DFT results

We ran HSE on SrMg5P4 in P-3m1 and found that its theoretical band gap is 1.88 eV.
When Sr9Pb3O2 in P-3m1, trigonal is calculated with r²SCAN, the net moment is 0.00 μB/atom.
When NaC6H3O5N2·H2O in C2, monoclinic is calculated with HSE, the theoretical band gap is 2.55 eV.
We ran r²SCAN on Pd16AuSe31 in P1, triclinic and found that its shear modulus is 28 GPa and its Young's modulus is 71 GPa.
We ran r²SCAN on the (001) surface of RbCaAs in P4/nmm and found that its surface energy is 0.20 J/m2.
We ran r²SCAN on Ca2NiB in P-6m2, hexagonal and found that its energy of formation is -0.11 eV/atom.
When pyrargyrite (Ag3SbS3) in R3c is calculated with r²SCAN, the volume is 22.8 Å³/atom. Experimentally, Ag3SbS3 (R3c) has a volume of 21.91 Å³/atom (diffraction).
When Bi2O2Te in I4/mmm, tetragonal is calculated with HSE, the theoretical least direct gap is 1.72 eV.
When FeCo4Ga in P3m1, trigonal is calculated with r²SCAN, the density is 8.76 g/cm³, the energy above competing phases is 32 meV/atom, the cohesive energy is 4.52 eV/atom and the states at Fermi level is 0.68 per eV per atom.
We ran r²SCAN on the C_i defect in La3Co in Pnma, orthorhombic and found that its binding energy of one added C atom is 0.25 eV, its volume that one added C atom takes up is 3.2 Å³ and its change of the cell's net moment with one C atom added is -0.90 μB.
We ran r²SCAN on Hf2GaSb3(1 1 2) surface in P-4m2, tetragonal and found that its work function is 4.48 eV.
We ran r2SCAN+rVV10 on Y2IrGa3 in Cm, monoclinic and found that its density is 8.23 g/cm³, its energy above competing phases is 41 meV/atom, its cohesive energy is 5.06 eV/atom and its states at Fermi level is 0.56 per eV per atom.
We ran HSE on AgNbO3 in Cmcm, orthorhombic and found that its theoretical least direct gap is 2.58 eV, its density is 6.83 g/cm³ and its energy above competing phases is 55 meV/atom. As measured, AgNbO3 (Pbcm) has a band gap of 2.8 eV (polycrystal, UV-vis absorption). As measured, AgNbO3 (perovskite type) has a density of 6.782 g/cm³ (X-ray cell volume).
We ran r²SCAN on Ga16AsN15(2 1 0) surface in Im-3m, cubic (remark: perhaps lowered by a distortion) and found that its surface energy is 0.47 J/m2.
We ran r²SCAN on the (112) surface of ScPdPt6 in P4/mmm and found that its surface energy is 1.70 J/m2.
When K6Si2O7 in P2_1/c, monoclinic is calculated with r2SCAN+rVV10, the mean electron mass is 0.49 m_e.
We ran r2SCAN+D4 on GaGeSe in R-3m and found that its bulk modulus is 37 GPa.
When Ca3LaO4 in C2/m is calculated with r²SCAN, the net moment is 0.00 μB/atom.
We ran r²SCAN on the (100) surface of MgSb2O6 in P42/mnm (remark: with the H2O split) and found that its adsorption energy of H2O on a metal or metalloid ion is -1.80 eV and its adsorption energy of H2O on a metal or metalloid ion less that of NH3 is -0.06 eV.
We ran GGA-PBEsol on the (121) surface of LaAu2 in Imma and found that its work function is 3.38 eV.
When Nb2Te3 in P2_1/m, monoclinic is calculated with r2SCAN+rVV10, the energy of formation is -0.54 eV/atom.
We ran a search for surface states (r2SCAN) on Be2SnGeP4 in I-4, tetragonal and found that its theoretical reach of empty surface states into the gap is 0.56 eV, its theoretical reach of filled surface states into the gap is 0.00 eV and its theoretical part of the gap that surface states fill is 0.56 eV.
We ran r²SCAN on the (001) surface of Na2Cu4In3 in C2/m (remark: perhaps lowered by a distortion) and found that its surface energy is 0.34 J/m2.
When TiTaN(1 0 1) surface in P2/m, monoclinic is calculated with r²SCAN, the work function is 3.52 eV.